Computed values

## orthorhombic Tl₂Pa₂Se₅ [Cmce]
r2SCAN+rVV10 results
calculated least direct gap: 0.32 eV
calculated band gap with spin-orbit coupling: 0.12 eV

## gratonite (Pb₉As₄S₁₅)
r2SCAN+rVV10 shifted to the HSE06 gap results
calculated onset above band gap: 0.13 eV
onset of direct absorption at 10 per μm: 2.52 eV
direct absorption at 589 nm: 0.00 per μm
efficiency of an ideal solar cell 0.5 μm thick by direct absorption: 15.1 %

## Ba2SnO2Se2 [I4/mmm]
HSE06 results
calculated band gap: 0.98 eV

## GaTiF5 [C2/c]
HSE06 results
calculated least direct gap: 2.71 eV
calculated band gap with spin-orbit coupling: 2.71 eV

## Cs2KHfOF5 [I4mm]
r2SCAN results
mean Bader charge (Cs): 0.91 e
mean Bader charge (K): 0.89 e
mean Bader charge (Hf): 2.75 e
mean Bader charge (O): -1.32 e
mean Bader charge (F): -0.82 e

## tetragonal Ba₃SnRuO₇ [I4mm]
r2SCAN results
shear modulus: 65.9 GPa
Young's modulus: 169 GPa
Poisson ratio: 0.28
density: 6.90 g/cm³
hydrostatic bulk modulus: 128 GPa
universal anisotropy index: 0.17

## monoclinic Sc₄RhPd₅ [C2/m]
r2SCAN results
states at the Fermi level: 0.44 per eV per atom

## Ca3Pt2P4 [C2/m]
r2SCAN results
colour CIELAB (L*): 66
colour CIELAB (a*): -2
colour CIELAB (b*): -4
colour CIELAB (C*): 5

## triclinic C₁₆H₁₃F₆N₅O [P1]
r2SCAN+rVV10 results
volume: 9.3 Å³ per atom
experiment: volume 9.74 Å³/atom (100 K, diffraction)

## monoclinic Ag₂Ge₃Br₈ [C2/m]
r2SCAN+rVV10 shifted to the HSE06 gap results
onset of direct absorption at 1 per μm: 3.00 eV
calculated onset above band gap: 0.23 eV
onset of direct absorption at 10 per μm: 3.25 eV
direct absorption at 589 nm: 0.00 per μm
efficiency of an ideal solar cell 0.5 μm thick by direct absorption: 4.1 %

## monoclinic Sc₂Zr₃TaN₆ [C2/m]
r2SCAN results
field gradient Vzz (Sc): -0.41 ×10²¹ V/m²
field gradient's asymmetry (Sc): 0.63
quadrupole coupling size (Sc): 2.17 MHz
highest NQR line (Sc): 0.445 MHz
field gradient Vzz (Ta): 4.71 ×10²¹ V/m²
field gradient's asymmetry (Ta): 0.46

## ZrV2B2 [I4/mmm]
r2SCAN results
resistivity times mean free path along worst axis: 11.9 ×10⁻¹⁶ Ω m²

## La2Ni9Si [Cmmm]
r2SCAN results
elastic constant (C44): 61.5 GPa
elastic constant (C55): 75.8 GPa
elastic constant (C66): 45.5 GPa

## trigonal MgCoTeO₆ [P312]
r2SCAN+U results
distance to the next valence band of its spin: 0.09 eV

## rhombohedral Mg₂Al₃VS₈ [R3̄m]
r2SCAN results
electron mass (in the ab plane): 8.0 m_e
electron mass (along c): 2.2 m_e

## hexagonal ordered Ba₀.₅Sr₀.₅GaGe [P6₃/mmc]
r2SCAN results
bulk modulus: 48 GPa